{"formula": "fergusonite LaNbO₄", "sg": "C2/c, monoclinic", "xc": "HSE06@PBE", "computed E_gap [eV]": 5.6, "experiment": "optical gap 4.35 eV (from a fit that allows for excitons, at an unstated temperature, by diffuse reflectance, on a powder)"}
{"formula": "MoP", "case": "(10-10) film, about 8 Å thick, with As for the outermost P", "xc": "LDA", "computed E_gap [eV]": 0.0}
{"formula": "ordered Si₀.₅Ge₀.₅", "sg": "Iba2, orthorhombic", "xc": "revPBE", "computed E_gap [eV]": 0.0, "experiment": "Si0.5Ge0.5 (alloy, amorphous): optical gap 1.45 eV (film, hydrogenated a-Si,Ge:H, about 50 at.% Ge, glow discharge, Tauc plot)"}
{"formula": "Zr4CN3", "sg": "C2/m", "case": "(010) surface, 4.9 Å film", "xc": "GGA-PBE", "computed E_gap [eV]": 0.0}
{"formula": "4H-SnS₂", "xc": "HSE", "computed E_gap [eV]": 2.0, "experiment": "band gap 2.22 eV (4-layer polytype, optical absorption)"}
{"formula": "ordered BiBr₀.₅Cl₂.₅", "case": "freestanding sheet", "xc": "r²SCAN", "computed E_gap [eV]": 3.7}
{"formula": "WSiC₂", "sg": "P3m1, trigonal", "case": "(112̄0)-oriented surface, 4.6 Å thick", "xc": "GGA-PBE", "computed E_gap [eV]": 0.2}
{"formula": "orthorhombic WTe₂", "xc": "LDA", "computed E_gap [eV]": 0.0, "experiment": "WTe2 (1T' monolayer, Pmn21): band gap 0.06 eV (monolayer, film, ARPES)"}
{"formula": "ordered Cs₀.₅Rb₀.₅SrCl₃", "sg": "Amm2, orthorhombic", "xc": "PBE+D3(BJ)", "computed E_gap [eV]": 5.3}
{"formula": "monoclinic ZrO₂", "sg": "P2₁/c, monoclinic", "case": "(001)-oriented surface, 7.8 Å thick", "xc": "HSE06@PBE", "computed E_gap [eV]": 5.8, "experiment": "bulk ZrO2 (P21/c): band gap 5.5 eV"}
{"formula": "MgZnO2", "sg": "P3m1", "case": "(11-20) surface, 6.5 Å film", "xc": "GGA-PBEsol", "computed E_gap [eV]": 2.1, "experiment": "Mg0.5Zn0.5O (alloy): band gap 4.5 eV (film, metastable solid solution)"}
{"formula": "Sc₂CO", "sg": "R3̄m, rhombohedral", "case": "(101̄0)-oriented surface, 4.6 Å thick", "xc": "LDA", "computed E_gap [eV]": 0.0}
{"formula": "Cs3Sb2I9", "sg": "P-3m1", "xc": "HSE06@PBE", "computed E_gap [eV]": 1.9, "experiment": "band gap 2.05 eV (layered perovskite)"}
{"formula": "platinum sulfide PtS₂", "sg": "P3̄m1, trigonal", "case": "freestanding sheet, 2L", "xc": "PBE+D3(BJ)", "computed E_gap [eV]": 0.8, "experiment": "PtS2 (1T layered, P-3m1): band gap 1.03 eV (few layers, film, 3.8 nm, 77 K, STS)"}
{"formula": "SnPtSSe₃", "case": "freestanding sheet", "xc": "HSE03", "computed E_gap [eV]": 1.4}
{"formula": "hexagonal-diamond Ge", "sg": "P6₃/mmc, hexagonal", "case": "(0001)-oriented surface, 16.8 Å thick hydrogen-passivated film", "xc": "HSE", "computed E_gap [eV]": 0.5}
{"formula": "GeSn3O8", "sg": "P2/m", "xc": "GW (G0W0 from PBE)", "computed E_gap [eV]": 2.5}
{"formula": "Mg3CdMn2O6", "sg": "Cm", "xc": "GGA-PBEsol", "computed E_gap [eV]": 0.0}
{"formula": "TiHfCN", "sg": "R3m", "case": "(11-20) surface, 7.9 Å film", "xc": "r²SCAN", "computed E_gap [eV]": 0.0}
{"formula": "ZnInAlS4", "sg": "R3m", "case": "(11-20) surface, 5.9 Å film", "xc": "HSE", "remark": "doubtful: the cells may differ in a second way, such as a distortion that only some of them made, so their differences needn't come from the stated change", "computed E_gap [eV]": 2.3}
{"formula": "Ti5Te2Se2", "sg": "C2/m", "case": "(110) surface, 10.0 Å film", "xc": "GGA-PBEsol", "computed E_gap [eV]": 0.0}
{"formula": "AlBN₂", "sg": "Pmc2₁, orthorhombic", "xc": "PW91", "computed E_gap [eV]": 4.0}
{"formula": "ordered In₀.₂₅Al₀.₇₅As", "sg": "Cm, monoclinic", "case": "(010)-oriented surface, 4.1 Å thick", "xc": "HSE06@PBE", "computed E_gap [eV]": 2.5}
{"formula": "ScInN2", "sg": "C2/m", "xc": "HSE", "computed E_gap [eV]": 2.6}